First-principles data

rhombohedral ordered In0.4Sc0.6N (space group No. 166) by PET-OMAD-S (machine-learned potential) → single-crystal elastic constant C44 106.8 GPa
trigonal Ta5MoN6 (space group No. 162) by SevenNet-l3i5 (machine-learned potential) → single-crystal elastic constant C44 132.0 GPa
tetragonal LuTaSe4 (space group No. 115) by SevenNet-0 (machine-learned potential) → single-crystal elastic constant C44 8.46 GPa
cubic ThFe2 (space group No. 227), on the lattice of ThOs2 by DFT (PBEsol) → single-crystal elastic constant C44 25.30 GPa, largest local spin magnetic moment μ_spin 2.083 Bohr magnetons, Poisson's ratio (Hill) 0.333, longitudinal wave speed cL in a polycrystal 3.045 km s⁻¹, speed of sound (shear waves, polycrystal) 1.522 km s⁻¹, Debye temperature from elastic constants 192.0 K
hexagonal InN by SevenNet-l3i5 (machine-learned potential) → single-crystal elastic constant C44 45.47 GPa, Poisson's ratio (Hill) 0.324, empirical Vickers hardness estimate 7.625 GPa, longitudinal wave speed cL in a polycrystal 5.403 km s⁻¹, speed of sound (shear waves, polycrystal) 2.758 km s⁻¹, Debye temperature from elastic constants 364.3 K [experimental value: Vickers hardness 11.2 GPa, Debye temperature 660 K (calorimetric, fit over narrow temperature range, heat capacity Debye fit); InN (P63mc): C44 55 GPa (film, grazing-incidence inelastic x-ray scattering)]
tetragonal NbVCSi (space group No. 123) by MACE-MPA-0 (machine-learned potential) → single-crystal elastic constant C44 34.98 GPa, Poisson's ratio (Hill) 0.297, longitudinal wave speed cL in a polycrystal 6.890 km s⁻¹, speed of sound (shear waves, polycrystal) 3.701 km s⁻¹, Debye temperature from elastic constants 528.6 K
Co7Sn4 (space group P-6m2) by PET-OMat-S (machine-learned potential) → single-crystal elastic constant C44 28.70 GPa
tetragonal Li4VH4 (space group No. 87) by PET-OMat-S (machine-learned potential) (remark: not the ground state; doubtful: it relaxed to a cell whose proportions differ from the given one's by over 8%) → single-crystal elastic constant C44 43.29 GPa, Poisson's ratio (Hill) 0.316, longitudinal wave speed cL in a polycrystal 6.046 km s⁻¹, speed of sound (shear waves, polycrystal) 3.134 km s⁻¹, Debye temperature from elastic constants 492.8 K